DFT results

r2SCAN predicts that orthorhombic Cu₂ZnSiS₄ (ε_[001] = +1.5%, uniaxial) has a volume of 18.0 A^3/atom. When unstrained Cu2ZnSiS4 (Pmn21) is measured, the volume is 18.26 Å³/atom (296 K, diffraction).
PBEsol gives ordered TiCo₂Sn₀.₇₅Si₀.₂₅ [R3̄m, no. 166] (lattice parameters set to Mn₄Co₈Sn₃Si values) (remark: doubtful: the average over energy may be far from the value at the Fermi level itself, and can even change the other way) a spin polarisation near the Fermi level of -11.08 %.